{"compound": "orthorhombic Ir1 Ru3", "space_group": "Pmmn", "system": "(1 0 0) slab, 4.3 Å slab", "method": "HSE", "remark": "doubtful: it includes the strain energy of another functional's geometry", "surface formation energy [J m-2]": 2.8}
{"compound": "monoclinic Au1 Pd1 Sb2 Sn6", "space_group": "C2", "system": "(1 0 0) slab, 17.4 Å slab", "method": "LDA", "remark": "doubtful: it includes the strain energy of another functional's geometry", "surface formation energy [J m-2]": 0.5}
{"compound": "cubic Ca6 O8 Sn1", "space_group": "Fm-3m", "system": "P-for-O substitution (6-fold site), 1 of 16 replaced", "method": "LDA", "total spin moment m_s of the cell [μB]": 1, "largest local spin magnetic moment μ_spin [μB]": 0.619}
{"compound": "ZrZnInAl", "space_group": "Pmmm", "system": "Pb substituting for In, 1 in 8", "method": "r²SCAN", "density of states within about 0.4 eV of the Fermi energy [states/eV per atom]": 0.268}
{"compound": "orthorhombic Au1 Co1 Cu1 N1 Ni1", "space_group": "Pmmm", "method": "HSE", "largest local spin magnetic moment μ_spin [μB]": 2.058}
{"compound": "orthorhombic Ag1 Cu3 Mo2 Pd10", "space_group": "Amm2", "method": "r²SCAN", "volumetric mass density [g/cm^3]": 11.17, "average nearest-neighbour interatomic distance [angstrom]": 2.685, "unit cell dimension a [angstrom]": 5.541, "b-axis length [angstrom]": 5.547, "unit-cell parameter c [angstrom]": 15.03, "average nearest-neighbor distance around Ag (CN = 12) [angstrom]": 2.742}
{"compound": "rhombohedral Al2 Ga2 N3 P1", "space_group": "R3m", "system": "Ge-for-Al substitution (3-fold site), 1 of 8 replaced", "method": "r²SCAN", "substitutional energy [eV]": 3.9}
{"compound": "tetragonal Al1 Ca1 Si1", "space_group": "I4_1md", "system": "(1 1 0) slab, 13.4 Å slab", "method": "HSE", "remark": "doubtful: it includes the strain energy of another functional's geometry", "surface formation energy [J m-2]": 0.9}
{"compound": "hexagonal K1 Sb1 Sr1", "space_group": "P6_3/mmc", "system": "(10-10) slab, 5.0 Å slab", "method": "LDA", "remark": "doubtful: it includes the strain energy of another functional's geometry", "surface formation energy [J m-2]": 0.9}
{"compound": "monoclinic Ag1 Au7 Bi2 In4 Sb2", "space_group": "Cm", "method": "r²SCAN", "volumetric mass density [g/cm^3]": 12.02, "average nearest-neighbour interatomic distance [angstrom]": 2.846, "unit cell dimension a [angstrom]": 10.84, "b-axis length [angstrom]": 4.002, "unit-cell parameter c [angstrom]": 16.61, "conventional-cell β [°]": 90.12}
{"compound": "trigonal Al1 Mo2", "space_group": "P-3m1", "system": "(10-11) slab, 11.0 Å slab", "method": "r2SCAN+SOC", "remark": "doubtful: it includes the strain energy of another functional's geometry", "surface formation energy [J m-2]": 2.5}
{"compound": "Pd6AlSn2", "space_group": "P-62m", "system": "(10-10) surface, 12.1 Å film", "method": "HSE", "density of states within about 0.2 eV of the Fermi energy [states/eV per atom]": 0.284}
{"compound": "tetragonal As1 Co1 Nb4", "space_group": "P4/mcc", "method": "r²SCAN", "unit cell dimension a [angstrom]": 6.207, "unit-cell parameter c [angstrom]": 5.081}
{"compound": "VSnS3Te", "space_group": "P3m1", "system": "neutral S-on-Sn antisite, 24-atom cell", "method": "PBEsol+DMFT", "max. long-lived d moment (PM state) [μB]": 1.224, "largest equal-time local magnetic moment of any d shell [μB]": 2.129}
{"compound": "tetragonal Cu1 Mg4 Pt1", "space_group": "I422", "system": "(1 0 0) slab, 12.8 Å slab", "method": "GGA-PBEsol", "surface formation energy [J m-2]": 1.2}
{"compound": "rhombohedral Au1 Cl1 Rb2", "space_group": "R-3m", "system": "neutral Cl vacancy, calculated in a cell of 28 atoms", "method": "r2SCAN+D4", "remark": "doubtful: the moment doesn't fit the electron count, so bands are partly filled on this k-mesh", "total spin moment m_s of the cell [μB]": 0.750, "largest local spin magnetic moment μ_spin [μB]": 0.014}
{"compound": "TaW3Mo4", "space_group": "Pmmm", "system": "neutral Ta vacancy, 32-atom cell", "method": "r²SCAN", "average outward movement of the atoms coordinating the defect site [angstrom]": -0.033, "greatest distance moved by any host atom [angstrom]": 0.038}
{"compound": "In2 S3", "system": "Br-for-S substitution (site 3 of 3) in a sheet, 1 of 12 replaced", "method": "HSE12", "remark": "doubtful", "work function φ [eV]": 4.2}
{"compound": "Cu3Au-type Pd3Sn", "system": "Zn-for-Sn substitution, 1 of 8 replaced", "method": "optB86b-vdW", "remark": "doubtful: it includes the strain energy of another functional's geometry", "substitutional energy [eV]": 0.9}
{"compound": "monoclinic Au4 La2 Li1 Mg1 Zn4", "space_group": "C2/m", "method": "GGA-PBEsol", "formation energy [eV atom⁻¹]": -0.5}
{"compound": "TiRuSi", "space_group": "Pnma", "method": "optB88-vdW", "density of states within about 0.4 eV of the Fermi energy [states/eV per atom]": 0.583}
{"compound": "hexagonal B1 Ru1", "space_group": "P-6m2", "system": "Ni-for-Ru substitution, 1 of 18 replaced", "method": "r2SCAN+rVV10", "substitutional energy [eV]": 1.4}
{"compound": "rhombohedral Ag1 Sb1 Sn2", "space_group": "R-3m", "system": "Bi-for-Sn substitution, 1 of 14 replaced", "method": "r²SCAN", "substitutional energy [eV]": 0.0}
{"compound": "tetragonal In12 Sc1 Sr3", "space_group": "P4/mmm", "method": "GGA-PBEsol", "density of states within about 0.4 eV of the Fermi energy [states/eV per atom]": 0.513}
{"compound": "YCu4Zn2", "space_group": "I4/mmm", "method": "HSE", "density of states within about 0.4 eV of the Fermi energy [states/eV per atom]": 0.354}
{"compound": "tetragonal Cl1 K1 Mo1 O5 P1", "space_group": "P4/nmm", "method": "HISS", "largest local spin magnetic moment μ_spin [μB]": 0.515, "lab value": "Cl1 K1 Mo1 O5 P1 (C2/m): ordered moment = 0.54 μB (for Mo, 1.5 K, neutron powder diffraction)"}
{"compound": "N2 O6 Pd1", "system": "neutral O vacancy (site 1 of 3) in a sheet, calculated in a cell of 36 atoms", "method": "HSE", "computed width of the largest electronic gap close to E_F [eV]": 3.677, "computed energy gap between occupied and unoccupied states [eV]": 3.677}
{"compound": "orthorhombic Mo1 Nb2 Re1 S8", "space_group": "Imm2", "system": "Cl-for-S substitution (site 3 of 4), 1 of 16 replaced", "method": "rVV10", "remark": "doubtful: the average over energy may be far from the value at the Fermi level itself, and can even change the other way", "density of states within about 0.4 eV of the Fermi energy [states/eV per atom]": 0.486}
{"compound": "tetragonal K2 Se4 Tl1 V1", "space_group": "I-42m", "system": "(0 0 1) slab, 7.6 Å slab", "method": "r²SCAN", "ionization energy [eV]": 5.7}
{"compound": "triclinic Ga5 Ge6 O30 Sc7", "space_group": "P1", "method": "r2SCAN+rVV10", "m_e* [m0]": 0.41}
{"compound": "rhombohedral Co2 Ni2 Ru3", "space_group": "R-3m", "method": "MACE-MPA-0 (machine-learned potential)", "remark": "without LO-TO splitting", "ω_max(Γ) [1/cm]": 250}
{"compound": "HfNi3Ge2", "space_group": "P63/mmc", "system": "(10-10) surface, 7.0 Å film", "method": "r²SCAN", "surface formation energy [J m-2]": 1.7}